Simulation summary

* MnFePt$_{2}$Ni$_{4}$ (space group Pmm2): DFT-r2SCAN unit-cell edge length a 3.651 angstrom, lattice parameter b 3.713 angstrom, c-axis length 7.312 angstrom
* Tl2PbZrS4 (space group C2/c): DFT-r2SCAN unit-cell edge length a 15.55 angstrom, lattice parameter b 8.273 angstrom, c-axis length 6.828 angstrom, β angle of the conventional unit cell 108.9 degrees [experiment: a = 15.455, b = 8.214, c = 6.751 Å (on the paper's own axes)]
* G-phase MnAl$_{12}$, substitutional gold impurity at the aluminum site, dopant: Au, 4.17%: DFT-r2SCAN unit-cell edge length a 7.421 angstrom, ⟨d$_{NN}$⟩ (dopant site, 11-fold coordination) 2.779 angstrom, change in average atomic volume 0.310 %
* Mg2ZnBN3 (space group P63/mmc), As substituting for N (5-fold site), 4.17% As: DFT-r2SCAN unit-cell edge length a 3.486 angstrom, c-axis length 16.72 angstrom, ⟨d$_{NN}$⟩ (dopant site, 5-fold coordination) 2.344 angstrom, change in average atomic volume 3.948 %
* HfNi2Te3 (space group C2/m): DFT-r2SCAN unit-cell edge length a 20.10 angstrom, lattice parameter b 3.876 angstrom, c-axis length 7.308 angstrom, density 8.050 g/cm^3, mean distance to the closest neighbouring atom 2.564 angstrom, β angle of the conventional unit cell 100.4 degrees
* KGaCr$_{2}$O$_{8}$ (space group C2/m): DFT-r2SCAN unit-cell edge length a 8.527 angstrom, lattice parameter b 5.441 angstrom, c-axis length 7.676 angstrom
* Sr$_{3}$RhN$_{3}$ (space group P6$_{3}$/m), substitutional gallium impurity at the rhodium site, 1 of 4 replaced: DFT-r2SCAN unit-cell edge length a 7.637 angstrom, c-axis length 5.333 angstrom, ⟨d$_{NN}$⟩ (dopant site, 3-fold coordination) 1.905 angstrom, change in average atomic volume -0.064 %
* IrNi2Ge (space group P4/mmm), Ru substituting for Ir, 1 in 8: DFT-r2SCAN unit-cell edge length a 3.618 angstrom, c-axis length 3.731 angstrom, ⟨d$_{NN}$⟩ (dopant site, 12-fold coordination) 2.585 angstrom, change in average atomic volume -0.177 %
* SrPtAgGa$_{2}$ (space group Cmme), substitutional gold impurity at the silver site, 1 of 6 replaced: DFT-r2SCAN unit-cell edge length a 6.309 angstrom, lattice parameter b 6.329 angstrom, c-axis length 10.38 angstrom, ⟨d$_{NN}$⟩ (dopant site, 4-fold coordination) 2.630 angstrom, change in average atomic volume -0.197 %
* Ga2Al3N3P2 (space group R3m), In substituting for Al (next to 1 N), 1 in 12: DFT-r2SCAN unit-cell edge length a 3.409 angstrom, c-axis length 42.95 angstrom, average distance from the impurity site to its closest neighbour 2.164 angstrom, change in average atomic volume 1.388 %
* Cs2NaFeBr6 (space group I4/mmm): DFT-PBEsol (remark: not the ground state) unit-cell edge length a 7.653 angstrom, c-axis length 10.82 angstrom
* Sc$_{4}$PdNi$_{3}$ (space group R$\bar{3}$m): DFT-r2SCAN unit-cell edge length a 4.507 angstrom, c-axis length 22.09 angstrom, density 5.928 g/cm^3, mean distance to the closest neighbouring atom 2.705 angstrom, shortest nearest-neighbor distance 2.694 angstrom
* Ta$_{2}$Mo$_{5}$ (space group R$\bar{3}$m): DFT-r2SCAN unit-cell edge length a 4.503 angstrom, c-axis length 19.39 angstrom
* NbMn (space group Pm$\bar{3}$m): DFT-r2SCAN unit-cell edge length a 3.051 angstrom, density 8.647 g/cm^3, mean distance to the closest neighbouring atom 2.642 angstrom, mean interatomic distance between manganese and its 8 nearest neighbouring atoms 2.642 angstrom
* delafossite CuAlO2 (space group R-3m), Ag substituting for Cu, 1 in 16: DFT-HSE06 unit-cell edge length a 2.857 angstrom, c-axis length 17.02 angstrom, ⟨d$_{NN}$⟩ (dopant site, 2-fold coordination) 2.020 angstrom, change in average atomic volume 0.660 %
* chalcopyrite ZnSnAs2 (space group I-42d), Na substituting for Zn, 1 in 8: DFT-r2SCAN unit-cell edge length a 5.887 angstrom, c-axis length 11.90 angstrom, ⟨d$_{NN}$⟩ (dopant site, 4-fold coordination) 2.684 angstrom, change in average atomic volume 1.928 %
* V6WMo (space group Amm2): DFT-r2SCAN unit-cell edge length a 4.301 angstrom, lattice parameter b 6.055 angstrom, c-axis length 8.502 angstrom
* La4Ti3O12 (space group R-3), Te substituting for Ti (site 1 of 2), 1 in 6: DFT-HSE06 unit-cell edge length a 5.607 angstrom, c-axis length 26.45 angstrom, ⟨d$_{NN}$⟩ (dopant site, 6-fold coordination) 2.123 angstrom, change in average atomic volume 3.382 %
* ScTaFe$_{4}$ (space group F$\bar{4}$3m): DFT-r2SCAN unit-cell edge length a 6.941 angstrom
* Ru$_{4}$Ir (space group R$\bar{3}$m), substitutional copper impurity at the iridium site, 1 of 7 replaced: DFT-r2SCAN unit-cell edge length a 2.679 angstrom, c-axis length 32.89 angstrom, ⟨d$_{NN}$⟩ (dopant site, 12-fold coordination) 2.701 angstrom, change in average atomic volume -0.389 %
* Ag$_{2}$Ga$_{2}$STe$_{3}$ (space group C2), substitutional arsenic impurity at the tellurium site (site 1 of 2), 1 of 12 replaced: DFT-r2SCAN unit-cell edge length a 12.88 angstrom, lattice parameter b 6.302 angstrom, c-axis length 6.076 angstrom, ⟨d$_{NN}$⟩ (dopant site, 4-fold coordination) 2.516 angstrom, change in average atomic volume -1.623 %
* LuIrAl (space group P$\bar{6}$2m), substitutional tin impurity at the aluminum site, dopant: Sn, 11.1%: DFT-r2SCAN unit-cell edge length a 6.989 angstrom, c-axis length 3.910 angstrom, ⟨d$_{NN}$⟩ (dopant site, 12-fold coordination) 3.000 angstrom, change in average atomic volume 1.214 %
* Rb2ThAg2Se4 (space group C2/m): DFT-r2SCAN unit-cell edge length a 15.72 angstrom, lattice parameter b 4.341 angstrom, c-axis length 8.225 angstrom
* beta-As$_{2}$Te$_{3}$, substitutional lead impurity at the tellurium site (3-fold site), 1 of 21 replaced: r2SCAN+D3(BJ) unit-cell edge length a 4.052 angstrom, ⟨d$_{NN}$⟩ (dopant site, 3-fold coordination) 2.905 angstrom, change in average atomic volume 0.159 %
* δ-HfN: DFT-r2SCAN unit-cell edge length a 4.526 angstrom [experiment: a = 4.518 Å (diffraction)]
* SrCu12 (space group C2/m): DFT-r2SCAN unit-cell edge length a 9.780 angstrom, lattice parameter b 8.514 angstrom, c-axis length 4.812 angstrom
* BaCaNi4Ge2 (space group P-6m2): DFT-r2SCAN unit-cell edge length a 4.093 angstrom, c-axis length 10.45 angstrom, density 6.107 g/cm^3, mean distance to the closest neighbouring atom 2.529 angstrom, shortest nearest-neighbor distance 2.386 angstrom
* α-Sn (space group Fd-3m), W substituting for Sn, 1 in 32: DFT-r2SCAN unit-cell edge length a 6.543 angstrom, ⟨d$_{NN}$⟩ (dopant site, 4-fold coordination) 2.662 angstrom, change in average atomic volume -1.112 %
* MnNiCu$_{2}$ (space group I$\bar{4}$m2): DFT-PBEsol unit-cell edge length a 3.577 angstrom, c-axis length 7.131 angstrom
* Fe$_{3}$Se$_{4}$ (space group R$\bar{3}$), substitutional aluminum impurity at the iron site, 1 of 12 replaced: DFT-PBEsol unit-cell edge length a 9.023 angstrom, c-axis length 10.25 angstrom, ⟨d$_{NN}$⟩ (dopant site, 9-fold coordination) 2.566 angstrom, change in average atomic volume 1.465 %
* CeNi$_{2}$Ge$_{2}$ (space group I4/mmm), substitutional cobalt impurity at the nickel site, dopant: Co, 25%: DFT-PBEsol unit-cell edge length a 4.056 angstrom, c-axis length 9.730 angstrom, ⟨d$_{NN}$⟩ (dopant site, 4-fold coordination) 2.341 angstrom, change in average atomic volume -0.215 %
* BaSrRu2O6 (space group I-42m): DFT-r2SCAN unit-cell edge length a 5.599 angstrom, c-axis length 8.022 angstrom